{"compound": "NaLaTi2O6", "space_group": "Cmmm", "method": "r2SCAN", "volume [Å³/atom]": 11.6}
{"compound": "CeOS", "space_group": "P3m1", "method": "PBE+D3(BJ)", "lowest optical phonon at the zone centre (negative if imaginary) [cm⁻¹]": 25.41}
{"compound": "ZrHfBr4Cl2", "space_group": "C2/m", "method": "rev-vdW-DF2", "volume [Å³/atom]": 28.7}
{"compound": "tantalum niobium nitride (TaNbN2)", "space_group": "P31m", "method": "PET-OMAD-S (machine-learned potential)", "volume [Å³/atom]": 11.3}
{"compound": "hcp terbium", "system": "(0001) surface plane, 5.6 Å thick", "method": "r2SCAN", "density of states within about 0.2 eV of the Fermi level [states/eV per atom]": 2.081, "spin polarisation near the Fermi level [%]": -21.84, "largest spin moment on one atom [μB]": 6.113}
{"compound": "zinc-blende gallium arsenide", "system": "(110) surface plane, 12.2 Å thick", "expt.": "electron affinity 4.07 eV (single crystal, (110) face, photoelectric threshold minus gap)", "method": "HSE06@PBE", "electron affinity [eV]": 3.81}
{"compound": "SiGe", "space_group": "Pmna", "system": "(100) surface plane, H-capped slab of thickness 6.0 Å", "method": "HSE06@PBE", "electron affinity [eV]": 3.06}
{"compound": "Ga2TeSe", "space_group": "R3m", "system": "free-standing 2D crystal, thickness 1 layer", "method": "PBEsol+D3", "remark": "doubtful", "ionization potential [eV]": 5.36}
{"compound": "beta-molybdenum digermanide", "system": "point defect Pb_Mo, +1% biaxial strain in the (001) plane, 1/9 doping", "method": "SCAN", "remark": "doubtful: it includes the strain energy of another functional's geometry", "substitution energy [eV]": 5.48}
{"compound": "alpha-GeSe", "space_group": "Pnma", "system": "sheet, 1 layer", "expt.": "GeSe (Pnma): band gap 1.26 eV (nanostructure, 4 layers, diffuse reflectance)", "method": "LDA", "computed band gap [eV]": 1.17}
{"compound": "Zr6CN5", "space_group": "C2/m", "system": "(100) surface plane, 4.9 Å thick", "method": "optB86b-vdW", "remark": "doubtful: it includes the strain energy of another functional's geometry", "surface energy [J/m2]": 3.00}
{"compound": "cobalt nickel germanide (CoNiGe2)", "space_group": "Pmc21", "system": "point defect Fe_Co, 12.5% Fe-doped, at a (100) biaxial strain of +2% (ordered structure's axes)", "method": "r2SCAN", "density of states within about 0.4 eV of the Fermi level [states/eV per atom]": 0.389, "spin polarisation near the Fermi level [%]": -16.25, "net spin moment of the cell [μB]": 4.467, "largest spin moment on one atom [μB]": 1.729}
{"compound": "tetragonal zirconia", "expt.": "ZrO2 (tetragonal, P42/nmc): smallest direct gap 5.87 eV (film, nanostructure, 5 nm layers in Al2O3 nanolaminate, Al2O3 absorption subtracted, optical transmission and reflection)", "method": "PBEsol", "computed smallest direct gap [eV]": 4.066}
{"compound": "Co", "space_group": "Fm-3m", "system": "(110) surface, 12.2 Å film", "expt.": "bulk Co (A1, Fm-3m): band gap 0 eV (metallic, no gap)", "method": "r2SCAN", "remark": "doubtful", "computed band gap [eV]": 0.00}
{"compound": "Ga3AlP3Sb", "space_group": "Pmm2", "method": "PW91", "volume [Å³/atom]": 22.8}
{"compound": "cuprite cuprous oxide", "system": "(111) surface plane, 9.7 Å thick", "expt.": "Cu2O (Pn-3m): electron affinity 3.1 eV (approximate value)", "method": "PBE+U", "electron affinity [eV]": 4.23}
{"compound": "Sc3GaBAl3N8", "space_group": "Pm", "method": "r2SCAN", "mean distance from Ga to its 4 nearest neighbours [Å]": 1.927, "mean distance from B to its 4 nearest neighbours [Å]": 1.797}
{"compound": "Ga4Al4P7As", "space_group": "P3m1", "system": "point defect Ga_Al[0] (site 1 of 4), 48 atoms per supercell", "method": "PBEsol", "computed widest gap near the Fermi level [eV]": 1.048, "computed gap between filled and empty levels [eV]": 1.048}
{"compound": "Mo2C", "space_group": "Pbcn", "system": "(010) surface, 6.1 Å film", "method": "PBE", "mean distance to the nearest neighbour [Å]": 2.074, "distance between the film's outermost nuclei [Å]": 4.636, "shortest distance between two atoms [Å]": 2.037}
{"compound": "BiSbTe3", "space_group": "P2/m", "system": "free-standing 2D crystal, thickness 1 layer", "method": "PBE+D3", "ionization potential [eV]": 5.10}
{"compound": "willemite-II silicon nitride", "system": "point defect N_i[0], N-rich limit, 28-atom supercell", "method": "PBEsol", "formation energy [eV]": 4.66}
{"compound": "rock-salt GeTe", "space_group": "Fm-3m", "system": "(100) surface, 6.0 Å film", "method": "LDA", "ionization potential [eV]": 4.17}
{"compound": "PdPtSTe", "space_group": "Pmm2", "system": "Bi substituting for Pt, 12.5% Bi", "method": "PBE", "density of states within about 0.4 eV of the Fermi level [states/eV per atom]": 0.228}
{"compound": "NbPt2Si3", "space_group": "Pmc21", "system": "neutral Si vacancy (next to 1 Nb, 5 Pt and 2 Si), 24-atom cell", "method": "r2SCAN", "mean outward shift of the defect site's first shell of neighbours [Å]": 0.007, "largest shift of a host atom [Å]": 0.095}